Computed values

## Sc3Pt4Zn (P4/mmm)
G0W0 from r2SCAN results
hot-electron lifetime at 2 eV (G0W0): 6.5 fs
electron λ_inel (2 eV, G₀W₀): 1.4 nm
electron λ_inel (5 eV, G₀W₀): 0.6 nm
hot-hole lifetime at 2 eV (G0W0): 7.7 fs
inelastic mean free path (IMFP) of 2 eV holes from G₀W₀: 4.6 nm

## TiAl5 (P6322), (11-22) surface
DFT (r2SCAN) results
specific surface energy: 1.27 J/m2

## Ba2OSe (P3121)
r2SCAN+rVV10 results
net spin moment: 0.00 μB per atom

## Al2GeTe (I-42d), (110) surface
r2SCAN+rVV10 results
IP: 5.05 eV

## TiZrCaN3 (No. 156)
r2SCAN+rVV10, for the best-conducting or the mean polarisation results
photon energy at which the imaginary part of the interband dielectric function reaches 1 (highest-conductivity polarization or polarization average): 0.58 eV

## Pt2CaO4 (No. 131)
DFT (PBEsol) results
calculated density: 9.04 g cm⁻³
energy above the convex hull of competing phases: 84 meV atom⁻¹
Fermi-level density of states: 0.78 per eV per atom

## Pt3SeS2 (No. 131), temperature: 900, bands: hse06, carriers: holes, doping: 19
strained cells' stresses (r2SCAN) results
longitudinal elastic constant c_l (input to AMSET): 176 GPa

## In4AgRh3 (No. 123)
DFT (r2SCAN) results
formation energy: -0.36 eV atom⁻¹

## RuSc2NiTe2 (No. 122)
r2SCAN+rVV10 results
average volume per atom: 19.5 A^3/atom

## copper dialuminide (No. 71)
DFT (r2SCAN) results
K_0: 112 GPa
experiment: CuAl2 (I4/mcm): bulk modulus = 113.4 GPa (4.2 K, ultrasonic pulse-echo)

## OF7P (No. 4)
r2SCAN+rVV10 results
net spin moment: 0.00 μB per atom

## V2NbTaLa2Ca2O12 (No. 7), gap: own, wavelength: 589, thickness: 30
r2SCAN+U results
theoretical offset of the absorption edge above E_g: 0.21 eV
theoretical Kane energy parameter of the lowest vertical band-to-band transition: 0.01 eV
real refractive index (589 nm): 2.15
589 nm birefringence: 0.273